Computed values

1. TiO2 (space group P3221), +1.6% biaxial strain in the (0001) plane: GW (G0W0@PBE) calculated minimum direct band gap 5.666 eV [expt.: unstrained TiO2 (anatase, I41/amd): smallest direct gap 3.98 eV (experiment quoted from earlier work)]